First-principles data

formula; symmetry; system; functional; remark; result; lab value
trigonal SnPb2S2Te (11-20); P3m1; thickness t = 4.3 Å; DFT (PBE); -; surface energy γ 0.1 J/m^2; -
monoclinic Nb2Se3 (010); P2_1/m; thickness t = 3.4 Å; DFT (r2SCAN); doubtful: it includes the strain energy of another functional's geometry; surface energy γ 0.7 J/m^2; -
tetragonal AlAg2F5; P4/mmm; -; DFT (PBE); doubtful; reciprocal of the direction-averaged inverse hole effective mass 2.442 mₑ; -
orthorhombic Sb2Te3; Pnma; 2D sheet, 2L; MACE-MPA-0+D3(BJ) (machine-learned potential); -; cleavage energy Ecl 0.5 J/m^2; -
rhombohedral Ti2NiCoO6; R3; -; DFT (r2SCAN); not the ground state; magnetization M 0.5 μ_B/atom; -
Ga2Al2GeO8; C2/m; (001) surface, 15.2 Å film; r²SCAN+D3(BJ); -; CBM depth below vacuum 4.8 eV; -
orthorhombic ordered NiGe0.5Si0.5 (100); Pmn2_1; thickness t = 8.4 Å; DFT (PBE); -; DOS within ~0.2 eV of EF 0.441 states/eV per atom; -
monoclinic ZnAuHf4 (100); C2/m; thickness t = 22.7 Å; BLYP; doubtful: it includes the strain energy of another functional's geometry; surface energy γ 2.4 J/m^2; -
Ni2GaAs; Pmn21; (010) surface, 10.9 Å film; DFT (r2SCAN); doubtful; N(EF) 0.419 states/eV per atom; -
orthorhombic HfTi2CN2; Imm2; -; DFT (PBEsol); -; "unit cell dimension a 3.080 Å; unit-cell edge length b 4.335 Å; unit-cell parameter c 9.254 Å; mass density 8.447 g/cc; average nearest-neighbor distance ⟨dNN⟩ 2.133 Å; shortest interatomic distance 2.109 Å"; -
monoclinic MoNbS2Se2; Pm; 2D sheet, 2L; DFT (LDA); -; DOS within ~0.2 eV of EF 0.458 states/eV per atom; -
BN; -; Se(N) defect in a sheet, substituted fraction x = 1/16; DFT (PBE); -; "unit cell dimension a 2.513 Å; vertical height h between the lowest and highest atoms 1.822 Å; mean dopant-site bond length (CN = 3) 2.064 Å; change in the in-plane area per atom 0.122 %"; -
tetragonal CdPd5Se; P4/mmm; -; BLYP; -; DOS within ~0.4 eV of EF 0.362 states/eV per atom; -
tetragonal ordered ZnTe0.5S0.5; P-4m2; -; DFT (PBE); doubtful; mean electronic dielectric constant ε∞ 7.764; -
tetragonal Nb2Ta2Na3KO12; P-4m2; -; DFT (PBE); -; heat of formation -2.6 eV atom⁻¹; -
rhombohedral Al3VO6; R3; Ti(V) defect, substituted fraction x = 1/4; DFT (PBE); -; "total spin moment per cell 7 μB; highest spin magnetic moment among all atomic sites 1.654 μB"; -
MgCu2Sn; P63/mmc; Bi substituting for Sn, 1 in 6; DFT (PBE); -; substitution energy 0.7 eV; -
tetragonal Al2PtCo; P4/mmm; -; DFT (r2SCAN); -; magnetization M 0.2 μ_B/atom; -
α-GaLiO2; -; -; MACE-MPA-0 (machine-learned potential); -; mean atomic volume 9 Å^3/atom; GaLiO2 (Pna21): volume 10.75 Å³/atom (diffraction)
trigonal Ga3SbAs2; P3m1; -; DFT (PBEsol); -; "unit cell dimension a 4.128 Å; unit-cell parameter c 10.11 Å; mass density 5.350 g/cc; average nearest-neighbor distance ⟨dNN⟩ 2.490 Å; mean nearest-neighbour (NN) distance of gallium for a coordination number of 4 2.529 Å"; -
orthorhombic ZnSiO3; Imm2; -; PBEsol0; -; "calculated maximum gap around the Fermi energy 5.186 eV; calculated ε(lowest unoccupied) − ε(highest occupied) 5.186 eV"; -
hexagonal HfSe2; P6_3/mmc; 2D sheet, 4L; PBE+D3(BJ); -; E_vac − E_VBM 5.7 eV; -
Si3C; R-3m; B substituting for C, 1 in 8; GFN1-xTB (tight binding); -; DOS within ~0.4 eV of EF 0.131 states/eV per atom; -
rhombohedral AgLi3PCl (11-20); R3m; thickness t = 3.5 Å; PET-OMat-S (machine-learned potential); -; surface energy γ 0.4 J/m^2; -
monoclinic Mg8S3O5; C2; -; DFT (r2SCAN); doubtful: it includes the strain energy of another functional's geometry; heat of formation -2.3 eV atom⁻¹; -
rhombohedral Al5P3N2; R3m; -; DFT (r2SCAN); doubtful: it includes the strain energy of another functional's geometry; heat of formation -0.7 eV atom⁻¹; -
monoclinic FeSiO3 (001); C2/c; thickness t = 5.0 Å; r²SCAN+rVV10; -; CBM depth below vacuum 4.6 eV; -
orthorhombic Bi2Li9Sb; Immm; -; DFT (PBEsol); -; bulk elastic modulus 31 GPa; -
In3Al2BN6; P31m; -; PET-OMAD-S (machine-learned potential); -; mean atomic volume 12 Å^3/atom; -
monoclinic SnPb2O3; P2_1/m; -; MACE-MPA-0 (machine-learned potential); doubtful: it includes the strain energy of another functional's geometry; heat of formation -1.3 eV atom⁻¹; -
L12 Ru3Nb; Pm-3m; -; DFT (PBE); -; DOS within ~0.4 eV of EF 1.113 states/eV per atom; -
hexagonal VGe2 (0001); P6_222; thickness t = 10.9 Å; DFT (LDA); doubtful; work function φ 4.5 eV; -